{"formula": "Pd3In", "sg": "Pm-3m", "case": "-1.5% biaxial strain in the (111) plane", "xc": "OFR2", "average DOS within approximately ±0.2 eV of the Fermi level [states/eV per atom]": 0.786, "mean Fermi speed [10⁵ m/s]": 3.653, "strain-induced change in total energy [meV per atom]": 6.628, "mean in-plane normal stress in the tension-positive convention [GPa]": -4.661}
{"formula": "D019 MoIr3", "xc": "HISS", "average DOS within approximately ±0.2 eV of the Fermi level [states/eV per atom]": 0.386}
{"formula": "cubic TaCu2In", "sg": "Fm-3m", "xc": "r2SCAN", "average DOS within approximately ±0.2 eV of the Fermi level [states/eV per atom]": 0.437, "mean Fermi speed [10⁵ m/s]": 4.032}
{"formula": "tetragonal LaYS2", "sg": "P4/mmm", "xc": "SOGGA11", "average DOS within approximately ±0.2 eV of the Fermi level [states/eV per atom]": 0.514, "mean Fermi speed [10⁵ m/s]": 7.158}
{"formula": "trigonal germanium ditelluride", "sg": "P-3m1", "xc": "LDA", "average DOS within approximately ±0.2 eV of the Fermi level [states/eV per atom]": 0.557}
{"formula": "Tl2AlGaS4", "sg": "I-42m", "xc": "r2SCAN", "average DOS within approximately ±0.2 eV of the Fermi level [states/eV per atom]": 0.092}
{"formula": "SrLaIr", "sg": "P3m1", "xc": "vdW-DF-C09", "average DOS within approximately ±0.2 eV of the Fermi level [states/eV per atom]": 0.405}
{"formula": "GdTeSe2O", "sg": "P4/nmm", "xc": "LDA (VWN)", "average DOS within approximately ±0.2 eV of the Fermi level [states/eV per atom]": 0.148, "spin polarisation near the Fermi level [%]": -2.11, "largest on-site spin moment [μB]": 6.884}
{"formula": "hexagonal ZrNiCdAl", "sg": "P-6m2", "xc": "LDA", "average DOS within approximately ±0.2 eV of the Fermi level [states/eV per atom]": 0.452}
{"formula": "Lu2PbBr2", "sg": "R-3m", "xc": "rVV10", "average DOS within approximately ±0.2 eV of the Fermi level [states/eV per atom]": 0.186, "Hill-averaged shear modulus G_H [GPa]": 13.97, "E_Hill [GPa]": 35.73, "elastic stiffness c11 [GPa]": 54.91, "elastic stiffness c12 [GPa]": 19.31, "elastic stiffness c13 [GPa]": 16.15}
{"formula": "orthorhombic FeAu3", "sg": "Pmmn", "case": "in the TaAu3 lattice", "xc": "AM05", "average DOS within approximately ±0.2 eV of the Fermi level [states/eV per atom]": 0.822, "spin polarisation near the Fermi level [%]": -65.47, "largest on-site spin moment [μB]": 3.153, "experimental value": "unstrained FeAu3 (alloy, Fm-3m): ordered moment 3 μB (for Fe, SQUID magnetometry)"}
{"formula": "rhombohedral In3B2As4Sb", "sg": "R3m", "case": "in the Ga3B2As4Sb lattice", "xc": "r2SCAN", "average DOS within approximately ±0.2 eV of the Fermi level [states/eV per atom]": 0.112}
{"formula": "orthorhombic Co4AlIn2Ge", "sg": "Pmmm", "case": "+4.5% (001) biaxial strain", "xc": "PBEsol+SOC", "average DOS within approximately ±0.2 eV of the Fermi level [states/eV per atom]": 0.602, "largest on-site spin moment [μB]": 0.626, "largest orbital moment magnitude on any atom [μB]": 0.039}
{"formula": "trigonal YScAu2Ga2", "sg": "P-3m1", "case": "in the YScCu2Ga2 lattice", "xc": "LDA", "average DOS within approximately ±0.2 eV of the Fermi level [states/eV per atom]": 0.378}
{"formula": "orthorhombic platinum digermanide", "sg": "Pnnm", "xc": "r²SCAN+D3(BJ)+SOC", "average DOS within approximately ±0.2 eV of the Fermi level [states/eV per atom]": 0.330}
{"formula": "K2PtCl6-type K2RuBr6", "xc": "LDA", "average DOS within approximately ±0.2 eV of the Fermi level [states/eV per atom]": 0.596, "spin polarisation near the Fermi level [%]": -96.49, "largest on-site spin moment [μB]": 1.335}
{"formula": "tetragonal LiBaGaBi2", "sg": "I-4m2", "xc": "LDA", "average DOS within approximately ±0.2 eV of the Fermi level [states/eV per atom]": 0.133}
{"formula": "hexagonal AlZr4InC2", "sg": "P-6m2", "case": "in the MgZr4InC2 lattice", "xc": "r2SCAN", "average DOS within approximately ±0.2 eV of the Fermi level [states/eV per atom]": 0.283}
{"formula": "cubic Zr6InGa", "sg": "Pm-3", "xc": "WC", "average DOS within approximately ±0.2 eV of the Fermi level [states/eV per atom]": 1.154}
{"formula": "VZrCN", "sg": "R-3m", "xc": "vdW-DF-cx", "average DOS within approximately ±0.2 eV of the Fermi level [states/eV per atom]": 0.481}
{"formula": "Co3PtGeSi3", "sg": "R3", "case": "on the lattice of Co3NiGeSi3", "xc": "r2SCAN", "average DOS within approximately ±0.2 eV of the Fermi level [states/eV per atom]": 0.408}
{"formula": "MoAlSi", "sg": "Fdd2", "case": "on the lattice of TaAlSi", "xc": "optB88-vdW", "average DOS within approximately ±0.2 eV of the Fermi level [states/eV per atom]": 0.733}
{"formula": "hexagonal AgCu", "sg": "P6_3/mmc", "case": "in the SnCu lattice", "xc": "PBEsol", "average DOS within approximately ±0.2 eV of the Fermi level [states/eV per atom]": 0.299, "mean Fermi speed [10⁵ m/s]": 8.098}
{"formula": "V2W3C2N3", "sg": "P-6m2", "xc": "HSE06", "average DOS within approximately ±0.2 eV of the Fermi level [states/eV per atom]": 0.163}
{"formula": "HfTaTi2N4", "sg": "I4/mmm", "xc": "LDA", "average DOS within approximately ±0.2 eV of the Fermi level [states/eV per atom]": 0.422}
{"formula": "tetragonal La2NiZnC", "sg": "P4/mmm", "xc": "HISS", "remark": "doubtful: a missing or small moment may come from starting with too little spin, or none", "average DOS within approximately ±0.2 eV of the Fermi level [states/eV per atom]": 0.606}
{"formula": "hexagonal Ti6Si2P", "sg": "P-62m", "xc": "HSE06", "average DOS within approximately ±0.2 eV of the Fermi level [states/eV per atom]": 0.280}
{"formula": "Nb2Ge", "sg": "P4/nmm", "xc": "HSE06", "average DOS within approximately ±0.2 eV of the Fermi level [states/eV per atom]": 0.406}
{"formula": "orthorhombic TaNb2W3", "sg": "Amm2", "xc": "LDA", "average DOS within approximately ±0.2 eV of the Fermi level [states/eV per atom]": 0.667}
{"formula": "tetragonal Mo2IrSi3", "sg": "P4/mmm", "case": "+2% (110) biaxial strain", "xc": "vdW-DF-cx", "average DOS within approximately ±0.2 eV of the Fermi level [states/eV per atom]": 0.666, "strain-induced change in total energy [meV per atom]": 10.25, "mean in-plane normal stress in the tension-positive convention [GPa]": 5.476}
{"formula": "tetragonal HfZr2Cu", "sg": "P4/mmm", "case": "in the HfZr2Ag lattice", "xc": "HSE06", "average DOS within approximately ±0.2 eV of the Fermi level [states/eV per atom]": 0.541, "mean Fermi speed [10⁵ m/s]": 3.022}
{"formula": "tetragonal BaRhCoP2", "sg": "I-4m2", "xc": "PBEsol", "average DOS within approximately ±0.2 eV of the Fermi level [states/eV per atom]": 0.795, "Hill-averaged shear modulus G_H [GPa]": 53.58, "E_Hill [GPa]": 135.3, "elastic stiffness c11 [GPa]": 177.2, "elastic stiffness c12 [GPa]": 61.09, "elastic stiffness c13 [GPa]": 64.63}